DFT-r2SCAN run on Mg4SSe2Te [C222, #21] finished: calculated band gap E_g = 2.9 eV
DFT-r2SCAN run on MgGaF5 [C2/c, #15], -3.6% biaxial (100) strain at constant perpendicular cell length finished: hole conductivity effective mass (directional harmonic mean) = 3.588 m_0, elastic strain energy = 27.87 meV atom⁻¹, half-trace of the in-plane stress tensor (compression negative) = -10.79 GPa
DFT-PBEsol run on SnSi4O9 [C2, #5], P = 4.5 GPa (remark: doubtful) finished: average electron effective mass = 1.50 m_0
LDA (VWN) run on YCo2Ga2 [I4/mmm] finished: D(E) averaged from about 0.2 eV below to about 0.2 eV above E_F = 0.565 states/eV per atom
DFT-PBEsol run on Fe2Co3Sn [P-3m1] finished: density = 9.210 g/cc, average nearest-neighbor distance ⟨d_NN⟩ = 2.426 Å, a-axis length = 4.086 Å, lattice constant c = 10.16 Å, average distance from the Sn site to its 8 nearest neighbors = 2.548 Å
DFT-HSE06 run on ilmenite-type ZnTiO3 [R-3], R-3 order with 25% unlike pairs finished: calculated band gap E_g = 4.8 eV; vs measured: ZnTiO3 (R-3): band gap = 3.1 eV
PET-OMAD-S (machine-learned potential) run on NaRhS2 [R3m] finished: C44 = 18.92 GPa, ν_VRH = 0.271, longitudinal acoustic velocity (polycrystalline average) = 4.726 km/s, polycrystalline transverse sound velocity = 2.650 km/s, elastic Debye temperature θ_D = 337.8 K
DFT-HSE06 run on Ti3SiO [Cmcm] finished: D(E) averaged from about 0.2 eV below to about 0.2 eV above E_F = 0.252 states/eV per atom
SG4 run on RuCoCu2Al6 [P3m1, #156] finished: V/N = 14 A^3/atom
DFT-PBEsol run on Ni5AgIn9 [P31m, #157], -1% (0001) biaxial strain finished: D(E) averaged from about 0.4 eV below to about 0.4 eV above E_F = 0.292 states/eV per atom, half-trace of the in-plane stress tensor (compression negative) = -2.169 GPa
DFT-r2SCAN run on W5Mo [C2/m, #12], +2.4% (100) biaxial strain finished: a-axis length = 9.900 Å, length of lattice vector b = 3.248 Å, lattice constant c = 6.496 Å, density = 17.09 g/cc, average nearest-neighbor distance ⟨d_NN⟩ = 2.774 Å, minimum first-shell coordination distance d_min of Mo = 2.773 Å
r2SCAN-L run on C4H11NO2 [P21/c, #14] finished: hole conductivity effective mass (directional harmonic mean) = 1.800 m_0
HSE06+D3 run on C10H4F2O2S [Pnma, #62], P = 3 GPa finished: a-axis length = 19.46 Å, length of lattice vector b = 11.10 Å, lattice constant c = 3.453 Å, density = 2.014 g/cc, average nearest-neighbor distance ⟨d_NN⟩ = 1.255 Å, minimum first-shell coordination distance d_min of F = 1.349 Å; vs measured: C10H4F2O2S (Pnma): a = 19.837 Å (single crystal, 120 K, single-crystal X-ray diffraction, on the paper's own axes)
SG4 run on LuNiIn2 [Cmcm, #63], +2.4% biaxial (001) strain at constant perpendicular cell length finished: D(E) averaged from about 0.2 eV below to about 0.2 eV above E_F = 0.425 states/eV per atom
PET-MAD-S 1.6+D3(BJ) (machine-learned potential) run on MgHg3SeTe3 [R3m, #160] finished: shear modulus (VRH average) = 11.90 GPa, Young's modulus (Voigt–Reuss–Hill average) = 32.68 GPa, C11 = 63.14 GPa, C12 = 35.08 GPa, C13 = 29.45 GPa, C33 = 70.85 GPa
DFT-r2SCAN run on Pb5Sn2Se2Te5 [R3m, #160], P = 3 GPa finished: a-axis length = 4.430 Å, lattice constant c = 75.89 Å, density = 7.993 g/cc, average nearest-neighbor distance ⟨d_NN⟩ = 3.102 Å, minimum first-shell coordination distance d_min of Sn = 2.996 Å, maximum distance from Sn to its first-shell neighbors = 3.124 Å
MACE-MPA-0 (machine-learned potential) run on Pd4Cd3Al [I4/mmm, #139] finished: ΔE_f = -0.5 eV per atom
DFT-HSE06 run on TiW3S6Se2 [R-3m, #166] finished: D(E) averaged from about 0.4 eV below to about 0.4 eV above E_F = 0.396 states/eV per atom
DFT-PBEsol run on LaHfNbO6 [P312, #149] finished: V/N = 14 A^3/atom
PET-OMat-S (machine-learned potential) run on CuPd6Sb2 [P-62m] finished: V/N = 17 A^3/atom
DFT (LDA) run on Rb2MgHgF6 [Fm-3m] finished: V/N = 15 A^3/atom
WC run on Sr2SiPtO6 [I4/m] finished: ΔE_f = -2.3 eV per atom
DFT-r2SCAN run on In4GaSb2As3 [Cm, #8] finished: density = 5.551 g/cc, average nearest-neighbor distance ⟨d_NN⟩ = 2.613 Å, a-axis length = 22.76 Å, length of lattice vector b = 4.387 Å, lattice constant c = 6.206 Å, lattice parameter β (conventional cell) = 105.7 °
MS-B86bl run on Ta2CrFeRu2 [C2/m, #12], uniaxially strained by +4.5% along [100], zero transverse strain (remark: doubtful) finished: D(E) averaged from about 0.2 eV below to about 0.2 eV above E_F = 1.189 states/eV per atom, spin polarization around the Fermi energy = -14.80 %, maximum atom-resolved spin moment = 2.372 μ_B